With AM05, we obtain for Ge₅Si₃ (Cm, #8) a volume of 22 Å³ per atom.

Calculations on tantalum vanadium fluoride (TaVF) (Cm, #8) ((001) biaxial strain, ε = +2%) with PET-OMAD-S (machine-learned potential) yield a volume of 14 Å³ per atom.

With PBEsol, we obtain for Ba (Im-3m) a volume of 58 Å³ per atom. When it is measured, the volume is 62.50 Å³/atom (5 K, diffraction).

Calculations on indium manganese tin telluride (In₂MnSnTe₄) (I4̄2m, #121) ((001) biaxial strain, ε = +0.8%) with PBEsol yield a volume of 29 Å³ per atom.